DFT results

## tetragonal Pt2 Si2 Th1 [I4/mmm]
PBEsol results
electronic DOS in a window of about ±0.2 eV centered on the Fermi energy: 0.503 states/eV per atom

## trigonal Ga2 Ge2 Mg1 Zn1 [P3m1], lattice fixed to that of LiMgGa$_2$Ge$_2$
AM05 results
electronic DOS in a window of about ±0.2 eV centered on the Fermi energy: 0.329 states/eV per atom

## δ-titanium dihydride [Fm-3m]
rev-vdW-DF2 results
electronic DOS in a window of about ±0.2 eV centered on the Fermi energy: 0.584 states/eV per atom
average Fermi velocity: 1.915 10⁵ m/s

## Ba2TiTaO6 [P4/mmm], +1.2% biaxial strain in the (100) plane
PBEsol results
electronic DOS in a window of about ±0.2 eV centered on the Fermi energy: 0.223 states/eV per atom
strain energy per atom: 4.060 meV atom⁻¹
half-trace of the in-plane stress tensor (compression negative): 4.230 GPa

## tetragonal Au1 Hf2 [I4/mmm], +4.5% isotropic strain within the (001) plane
LDA results
electronic DOS in a window of about ±0.2 eV centered on the Fermi energy: 0.608 states/eV per atom
average Fermi velocity: 3.536 10⁵ m/s

## monoclinic B2 Co1 Ni1 [P2$_1$/m]
PBEsol results
electronic DOS in a window of about ±0.2 eV centered on the Fermi energy: 0.467 states/eV per atom

## hexagonal I1 La2 Ni2 [P-6m2]
SCAN results
electronic DOS in a window of about ±0.2 eV centered on the Fermi energy: 0.924 states/eV per atom

## orthorhombic C1 Ge1 Sn1 Zr1 [Pmm2]
PBEsol results
electronic DOS in a window of about ±0.2 eV centered on the Fermi energy: 0.461 states/eV per atom
average Fermi velocity: 4.582 10⁵ m/s

## LaIrGe [I41md], -0.8% uniaxial strain along [001]
r2SCAN results
electronic DOS in a window of about ±0.2 eV centered on the Fermi energy: 0.422 states/eV per atom
strain energy per atom: 0.419 meV atom⁻¹
uniaxial stress (tension positive): -1.015 GPa

## monoclinic Ge2 Si2 Ti3 Zr1 [Pm], -0.8% isotropic strain within the (010) plane
LDA results
electronic DOS in a window of about ±0.2 eV centered on the Fermi energy: 0.422 states/eV per atom

## PtNi3Ge2Si2 [P4mm], -2% biaxial strain in the (001) plane
PBEsol results
electronic DOS in a window of about ±0.2 eV centered on the Fermi energy: 0.324 states/eV per atom

## rhombohedral Co1 Rh1 [R-3m], pressure: 1.5 GPa
rSCAN results
electronic DOS in a window of about ±0.2 eV centered on the Fermi energy: 1.054 states/eV per atom
average Fermi velocity: 4.161 10⁵ m/s
spin polarization P close to the Fermi level: -61.47 %
maximum local spin moment: 2.100 μB

## tetragonal Au2 Mn1 [I4/mmm]
LDA results
electronic DOS in a window of about ±0.2 eV centered on the Fermi energy: 0.359 states/eV per atom
average Fermi velocity: 7.296 10⁵ m/s
spin polarization P close to the Fermi level: -8.59 %
maximum local spin moment: 3.756 μB
measured: ordered moment 3.5 μB (for Mn)

## monoclinic ordered Ta$_{0.5}$Nb$_{0.5}$Mo [C2/m]
PBEsol results
electronic DOS in a window of about ±0.2 eV centered on the Fermi energy: 0.652 states/eV per atom
average Fermi velocity: 6.682 10⁵ m/s
unscreened plasma energy averaged over polarisation directions: 8.019 eV
(ρλ)_avg over directions: 6.609 10⁻¹⁶ Ω m²

## hexagonal N3 Nb1 Ta1 V1 [P-6], +2% isotropic strain within the (11-20) plane
PBEsol results
remark: doubtful
electronic DOS in a window of about ±0.2 eV centered on the Fermi energy: 0.204 states/eV per atom

## rhombohedral N5 Nb2 Ru1 Zr2 [R3m]
PBEsol results
remark: doubtful
electronic DOS in a window of about ±0.2 eV centered on the Fermi energy: 0.277 states/eV per atom

## VWS2Se2 [P-6m2], on the lattice of TaWS2Se2
LDA results
electronic DOS in a window of about ±0.2 eV centered on the Fermi energy: 0.353 states/eV per atom
spin polarization P close to the Fermi level: -12.90 %
maximum local spin moment: 0.653 μB

## TiRu2Ag [P4/mmm]
PBE results
electronic DOS in a window of about ±0.2 eV centered on the Fermi energy: 1.163 states/eV per atom
average Fermi velocity: 3.094 10⁵ m/s

## monoclinic B4 Fe3 Mn1 [Pm]
LDA results
electronic DOS in a window of about ±0.2 eV centered on the Fermi energy: 0.697 states/eV per atom
spin polarization P close to the Fermi level: -63.92 %
maximum local spin moment: 1.510 μB

## orthorhombic Hf1 Nb1 Si4 Ti2 [Pmmm]
LDA results
electronic DOS in a window of about ±0.2 eV centered on the Fermi energy: 0.580 states/eV per atom

## Ni (nickel)
PBE results
electronic DOS in a window of about ±0.2 eV centered on the Fermi energy: 1.671 states/eV per atom
average Fermi velocity: 2.877 10⁵ m/s
spin polarization P close to the Fermi level: -79.71 %
maximum local spin moment: 0.671 μB
measured: ordered moment 0.6 μB (fcc, for Ni, 0 K, neutron diffraction)

## rhombohedral ordered Sn$_{0.1}$Ge$_{0.7}$Si$_{0.2}$ [R3m], +1% isotropic strain within the (0001) plane
PBE results
remark: doubtful
electronic DOS in a window of about ±0.2 eV centered on the Fermi energy: 0.043 states/eV per atom

## Mo3Zr2N5 [R-3m], on the lattice of Hf3Zr2N5
WC results
electronic DOS in a window of about ±0.2 eV centered on the Fermi energy: 0.547 states/eV per atom

## monoclinic Ge2 Pd1 Pt3 Si2 [Pm], +1.6% [100] uniaxial strain
r2SCAN results
electronic DOS in a window of about ±0.2 eV centered on the Fermi energy: 0.239 states/eV per atom
strain energy per atom: 1.960 meV atom⁻¹
uniaxial stress (tension positive): 2.578 GPa

## Ba4BiSb [I4mm]
PBEsol results
electronic DOS in a window of about ±0.2 eV centered on the Fermi energy: 0.688 states/eV per atom

## orthorhombic NiB (nickel monoboride) [Cmcm], +1.5% strain along [001], no Poisson relaxation
PBEsol results
electronic DOS in a window of about ±0.2 eV centered on the Fermi energy: 0.288 states/eV per atom
average Fermi velocity: 4.772 10⁵ m/s
strain energy per atom: 2.326 meV atom⁻¹
uniaxial stress (tension positive): 6.288 GPa

## tetragonal Ge4 Pb1 Si1 Ta2 [P-42m]
PBEsol results
electronic DOS in a window of about ±0.2 eV centered on the Fermi energy: 0.680 states/eV per atom

## trigonal Mo3 Ni1 Ru6 [P3m1]
PBE results
electronic DOS in a window of about ±0.2 eV centered on the Fermi energy: 1.068 states/eV per atom

## Mo1 Re1 Te4, 2D sheet
LDA results
electronic DOS in a window of about ±0.2 eV centered on the Fermi energy: 0.364 states/eV per atom

## trigonal S2 Sc1 Ta1 [P-3m1], +4.5% isotropic strain within the (11-20) plane
r2SCAN results
remark: doubtful
electronic DOS in a window of about ±0.2 eV centered on the Fermi energy: 0.220 states/eV per atom
average Fermi velocity: 3.262 10⁵ m/s

## Al1 As1 Cu1 I1, 2D sheet, +2.4% in-plane biaxial strain
PBEsol results
electronic DOS in a window of about ±0.2 eV centered on the Fermi energy: 0.541 states/eV per atom

## cubic Si1 V1 [F-43m]
PBE results
electronic DOS in a window of about ±0.2 eV centered on the Fermi energy: 1.346 states/eV per atom
average Fermi velocity: 1.946 10⁵ m/s
maximum local spin moment: 0.570 μB
E − E(Cmmm): 1328 meV atom⁻¹